DFT results

C14H24CoN2O15P4 (C2/c) was studied in rVV10, where its mean atomic volume equals 10 Å3/atom. Experiment gives it a volume of 9.67 Å³/atom (293 K, diffraction).
Within r2SCAN meta-GGA, Sn2Rh3CoSc2 (Fmmm) ([100] axis strained uniaxially by +3%) is found to have a mean atomic volume of 16 Å3/atom.
PdS (P63/mmc) (-1% biaxial strain in the (0001) plane) was studied in r2SCAN meta-GGA, where its mean atomic volume equals 16 Å3/atom. In experiments on unstrained PdS (P42/m), the volume is 17.08 Å³/atom (diffraction).
Within DFT (PBEsol), FeCrTa2 (P4/mmm) is found to have a mean atomic volume of 14 Å3/atom.
Within GFN1-xTB (tight binding), ordered PbS0.25Se0.25Te0.5 (P2/m) is found to have a mean atomic volume of 27 Å3/atom.
ordered Si0.5Ge0.5 (P-4m2) was studied in r2SCAN meta-GGA, where its mean atomic volume equals 21 Å3/atom.
Within CHGNet 0.3.0 (machine-learned potential), tetragonal perovskite TiBaO3 ([110] axis strained uniaxially by +1.2%) is found to have a mean atomic volume of 13 Å3/atom. Experimentally, unstrained TiBaO3 (P4mm) has a volume of 12.86 Å³/atom (diffraction).
Within PET-OMat-S (machine-learned potential), Au4V (C2/m) is found to have a mean atomic volume of 17 Å3/atom.
Within DFT-LDA, C14H18Br2At2N2 (P-1) is found to have a mean atomic volume of 12 Å3/atom.
Within PET-OMat-S (machine-learned potential), tetragonal CsO2 (I4/mmm) ((001) plane strained biaxially by +2.4%) is found to have a mean atomic volume of 26 Å3/atom. When unstrained CsO2 (I4/mmm) is measured, the volume is 24.55 Å³/atom (diffraction).
Within PET-OMat-S (machine-learned potential), Pt7Cr (Fm-3m) is found to have a mean atomic volume of 15 Å3/atom.
SnCd3S3Se (P4/mmm) was studied in r2SCAN meta-GGA, where its mean atomic volume equals 22 Å3/atom.